cubic AgAlF₆Tl₂ (space group Fm3̄m) by HSE06 => atomic volume 15.9 Å3/atom
monoclinic Ni₂Pt₂V (space group C2/m) by optB88-vdW => atomic volume 13.2 Å3/atom
CuAl2 (space group Immm) by EAM (force field) (remark: doubtful: it relaxed to a cell whose proportions differ from the given one's by over 8%) => atomic volume 15.3 Å3/atom [lab value: CuAl2 (I4/mcm): volume 14.96 Å³/atom (diffraction)]
tetragonal Cu₂GaLuS₄ (space group I4̄) by r²SCAN => atomic volume 20.4 Å3/atom
trigonal CaLaPd₂Sb₂ (space group P3̄m1) by PET-OMat-S (machine-learned potential) => atomic volume 25.3 Å3/atom
triclinic Bi₃In₅SnTe (space group P1) by r2SCAN+D3(BJ)-ATM => atomic volume 37.3 Å3/atom
Sr3Zn2P4 (space group C2/m) by GAM => atomic volume 23.4 Å3/atom
orthorhombic PS₂Y₃ (space group Immm) by HSE06 => atomic volume 21.5 Å3/atom
cubic CsIO₄ (space group F4̄3m) by r²SCAN => atomic volume 24.9 Å3/atom [lab value: CsIO4 (Pnma): volume 21.20 Å³/atom (diffraction)]
Zr2AuAg (space group Pmm2) by r²SCAN => atomic volume 19.6 Å3/atom
trigonal Pt₃S₃SeTe₂ (space group P3m1), -2.4% (0001) biaxial strain by HSE06+D3(BJ) (remark: doubtful: it relaxed to a cell whose proportions differ from the given one's by over 8%) => atomic volume 18.7 Å3/atom
trigonal PtS₂Se₄Ti₂ (space group P3m1) by r2SCAN+rVV10 => atomic volume 21.2 Å3/atom
tetragonal GaV₂ (space group I4/mmm) by r²SCAN => atomic volume 13.7 Å3/atom
KSeO2F (space group P21/m) by LDA => atomic volume 16.6 Å3/atom
cubic magnesium metasilicate perovskite by MACE-MPA-0 (machine-learned potential) => atomic volume 8.8 Å3/atom [lab value: MgSiO3 (Pbca): volume 10.41 Å³/atom (diffraction)]
rhombohedral Ge₂In₃Sb₃Sn (space group R3) by vdW-DF3-opt1 => atomic volume 26.7 Å3/atom
rhombohedral CaGeTe₂ (space group R3̄m) by r²SCAN => atomic volume 30.0 Å3/atom
tetragonal CaCdN₄Si₂ (space group I4̄) by SevenNet-0 (machine-learned potential) => atomic volume 12.3 Å3/atom
trigonal Al₂Fe₇ (space group P3̄m1) by HSE03 (remark: doubtful) => atomic volume 12.7 Å3/atom
trigonal Al₂PSb (space group P3m1) by PBEsol => atomic volume 24.6 Å3/atom
orthorhombic BrCl₃Cs₂I₂Pb₂ (space group Amm2) by BEEF-vdW => atomic volume 42.8 Å3/atom
TiB (space group P21/m) by SevenNet-l3i5 (machine-learned potential) => atomic volume 10.7 Å3/atom [lab value: TiB (Pnma): volume 10.67 Å³/atom (diffraction)]
hexagonal BeLiP (space group P6̄m2) by PBEsol => atomic volume 14.4 Å3/atom [lab value: BeLiP (P4/nmm): volume 13.15 Å³/atom (diffraction)]
rhombohedral Ga₃InO₆ (space group R3̄) by r²SCAN => atomic volume 11.0 Å3/atom